{"formula": "WMoC", "sg": "P3̄m1, #164", "xc": "DFT-r2SCAN", "intrinsic resistivity at 300 K [uOhm cm]": 20.0}
{"formula": "Sr₄PoS₃", "sg": "Pm3̄m, #221", "xc": "optB88-vdW", "formation enthalpy [eV atom⁻¹]": -2.09}
{"formula": "La₆Zn₄AlSi", "sg": "I4/mmm, #139", "xc": "OFR2", "DOS within ~0.4 eV of EF [states/eV per atom]": 0.855}
{"formula": "ordered In₀.₅Ga₀.₂₅Al₀.₂₅P", "sg": "I4̄, #82", "xc": "DFT-r2SCAN", "highest Γ-point phonon frequency of the simulation cell [cm^-1]": 430.6, "In₃AlP₄–Ga₃AlP₄ mixing energy (I4̄2m endmembers as reference) [meV atom⁻¹]": 3.827}
{"formula": "CsCl-type cobalt monosilicide", "case": "biaxially strained by -0.75% in the (001) plane", "xc": "DFT-HSE06", "atomic volume [Å³/atom]": 10.5}
{"formula": "Zr₂SnSe₃Te₃", "sg": "P3m1, #156", "xc": "DFT-PBEsol", "remark": "doubtful: it includes the strain energy of another functional's geometry", "formation enthalpy [eV atom⁻¹]": -0.80}
{"formula": "TlInZnSiTe₄", "sg": "I222, #23", "xc": "DFT-r2SCAN", "density [g/cm3]": 6.192, "mean NN distance [angstrom]": 2.770, "lattice parameter along the a axis [angstrom]": 6.778, "lattice parameter b [angstrom]": 8.512, "c [angstrom]": 8.580, "average bond length from Tl to its 10 closest atoms [angstrom]": 3.572}
{"formula": "ordered Hf₀.₂₅Zr₀.₇₅O₂", "sg": "I4̄2m, #121", "xc": "DFT (LDA)", "computed Eg [eV]": 4.05}
{"formula": "ZrMo₃Se₂Te₆", "sg": "P3m1, #156", "xc": "BEEF-vdW", "atomic volume [Å³/atom]": 26.8}
{"formula": "2H-SiC", "sg": "P63mc", "case": "-1.5% uniaxial strain along [0001]", "xc": "PBEsol on HSE06 bands with spin–orbit coupling", "direction-averaged μe at 300 K [cm² V⁻¹ s⁻¹]": 1624, "electron mobility along the stress direction at 300 K [cm² V⁻¹ s⁻¹]": 2073, "electron mobility μe at 300 K averaged over directions normal to the stress axis [cm² V⁻¹ s⁻¹]": 1399, "μh (300 K, directional average) [cm² V⁻¹ s⁻¹]": 202.2, "300 K mobility of holes in the loading direction [cm² V⁻¹ s⁻¹]": 343.3, "mean transverse hole mobility μh (⊥ loading axis, T = 300 K) [cm² V⁻¹ s⁻¹]": 131.7, "measured": "unstrained SiC (4-layer polytype, P63mc): electron mobility = 900 cm²/(V s) (300 K, handbook's upper value for pure samples); unstrained SiC (4H, P63mc): hole mobility = 115 cm²/(V s) (298 K)"}
{"formula": "Ta₃In", "sg": "P4/mmm, #123", "case": "+2.4% biaxial strain in (100), no Poisson relaxation", "xc": "HISS+SOC", "remark": "without LO-TO splitting", "highest Γ-point phonon frequency [cm^-1]": 179}
{"formula": "LiMg₂AlO₄", "sg": "I4̄2m, #121", "xc": "DFT-PBEsol", "computed smallest valence-to-conduction band gap at the same k-point [eV]": 4.261}
{"formula": "Cu2CdHfSe2Te2", "sg": "Fmm2", "case": "+1% biaxial strain in the (001) plane, other dimensions held", "xc": "DFT-r2SCAN", "remark": "doubtful", "low-frequency dielectric constant": 12.1}
{"formula": "Cu₂In₄SbPTe₄", "sg": "C222, #21", "xc": "DFT-PBEsol", "formation enthalpy [eV atom⁻¹]": -0.18}
{"formula": "SbNS₂Cl₆", "sg": "Immm, #71", "xc": "rVV10", "computed smallest valence-to-conduction band gap at the same k-point [eV]": 0.952}
{"formula": "PtCd₂In", "sg": "P4/mmm, #123", "xc": "DFT-PBEsol", "formation enthalpy [eV atom⁻¹]": -0.15}
{"formula": "BaGa₂Te₄", "sg": "P4/nbm, #125", "xc": "PET-OMAD-S (machine-learned potential)", "elastic constant C44 [GPa]": 13.56, "Voigt-Reuss-Hill Poisson ratio ν_VRH": 0.256, "polycrystalline longitudinal sound velocity [km s⁻¹]": 2.706, "isotropic aggregate VS [km s⁻¹]": 1.549, "elastic-constant Debye temperature TD [K]": 158.9}
{"formula": "Fr₂AgBiBr₂Cl₄", "sg": "I4/mmm, #139", "xc": "DFT-r2SCAN", "remark": "without LO-TO splitting", "highest Γ-point phonon frequency [cm^-1]": 249}
{"formula": "Cs2AgIrCl6", "sg": "P-3m1", "xc": "DFT-PBEsol", "formation enthalpy [eV atom⁻¹]": -1.19}
{"formula": "TiSiC2", "sg": "P-4m2", "case": "+1.6% uniaxial strain along [100]", "xc": "DFT-HSE06", "computed Eg [eV]": 1.72}
{"formula": "ordered In₀.₅Ga₀.₅S", "sg": "R3m, #160", "case": "biaxially strained by -1% in the (0001) plane", "xc": "DFT (LDA)", "computed smallest valence-to-conduction band gap at the same k-point [eV]": 1.132}
{"formula": "Sc₅Rh", "sg": "C2/m, #12", "xc": "r2SCAN+D3(BJ)", "atomic volume [Å³/atom]": 21.6}
{"formula": "BaCuScSe₃", "sg": "P2₁/m, #11", "xc": "DFT-PBEsol", "density [g/cm3]": 5.552, "mean NN distance [angstrom]": 2.651, "lattice parameter along the a axis [angstrom]": 8.388, "lattice parameter b [angstrom]": 3.996, "c [angstrom]": 9.031, "interaxial angle β in the conventional cell [°]": 107.4}
{"formula": "alpha-GeTe", "sg": "R3m", "case": "+1% uniaxial strain along [1-100], other dimensions held", "xc": "DFT-PBEsol", "computed Eg [eV]": 0.37, "measured": "unstrained GeTe (R3m): optical gap = 0.5 eV"}